Simulation summary

Ca2NBr in No. 166 / DFT (PBEsol) (remark: without LO-TO splitting) / maximum zone-center phonon frequency (no LO-TO splitting): 412 cm^-1
B1 InN / RPBE (remark: without LO-TO splitting) / maximum zone-center phonon frequency (no LO-TO splitting): 250 cm^-1 [lab value: InN (F-43m): highest zone-centre phonon 457 cm⁻¹ (film, Raman scattering)]
hafnium tungsten oxide HfWO5 in No. 107 / DFT (PBE) (remark: without LO-TO splitting) / maximum zone-center phonon frequency (no LO-TO splitting): 1002 cm^-1
Zn3SeTe2 in No. 119 / SevenNet-0 (machine-learned potential) (remark: without LO-TO splitting) / maximum zone-center phonon frequency (no LO-TO splitting): 191 cm^-1
gallium aluminum arsenide Ga2AlAs3 in No. 44, +0.8% biaxial strain parallel to (001) / GFN1-xTB (tight binding) (remark: without LO-TO splitting) / maximum zone-center phonon frequency (no LO-TO splitting): 319 cm^-1
TiGeC2 in P63mc, +1.6% biaxial strain in the (0001) plane / PET-OMat-S+D3(BJ) (machine-learned potential) (remark: without LO-TO splitting) / maximum zone-center phonon frequency (no LO-TO splitting): 735 cm^-1
TaSbS5 in No. 10 / MACE-MPA-0 (machine-learned potential) (remark: without LO-TO splitting) / maximum zone-center phonon frequency (no LO-TO splitting): 395 cm^-1
tungsten titanium carbide WTiC2 in No. 156 / PET-OMat-S (machine-learned potential) (remark: without LO-TO splitting) / maximum zone-center phonon frequency (no LO-TO splitting): 718 cm^-1
rutile SnO2, uniaxial strain ∥ [001]: +1.5%, transverse dimensions constant / DFT (PBE) (remark: without LO-TO splitting) / maximum zone-center phonon frequency (no LO-TO splitting): 691 cm^-1 [lab value: unstrained SnO2 (rutile, P42/mnm): highest zone-centre phonon 776 cm⁻¹ (B2g Raman)]
gallium aluminum arsenide Ga4AlAs5 in No. 82 / GFN1-xTB (tight binding) (remark: without LO-TO splitting) / maximum zone-center phonon frequency (no LO-TO splitting): 317 cm^-1
LaCu2InO4 in C2/m / r2SCAN meta-GGA (remark: without LO-TO splitting) / maximum zone-center phonon frequency (no LO-TO splitting): 664 cm^-1
Al-W compound AlW in No. 65, keeping the TiW lattice / r2SCAN meta-GGA (remark: without LO-TO splitting) / maximum zone-center phonon frequency (no LO-TO splitting): 328 cm^-1
4H-PbI2 / DFT-LDA (remark: without LO-TO splitting) / maximum zone-center phonon frequency (no LO-TO splitting): 132 cm^-1 [lab value: PbI2 (layered hexagonal, P-3m1): highest zone-centre phonon 94.1 cm⁻¹ (film, 300 K, Raman)]
Mn-Fe-Co compound MnFeCo6 in No. 123 / MEAM (force field) (remark: without LO-TO splitting) / maximum zone-center phonon frequency (no LO-TO splitting): 274 cm^-1
SnSiO4 in No. 65, (010) biaxial strain, ε∥ = +1.5%, ε⊥ = 0 / DFT (PBEsol) (remark: without LO-TO splitting) / maximum zone-center phonon frequency (no LO-TO splitting): 794 cm^-1
TiSiC2 in No. 156 / r2SCAN+rVV10 (remark: without LO-TO splitting) / maximum zone-center phonon frequency (no LO-TO splitting): 751 cm^-1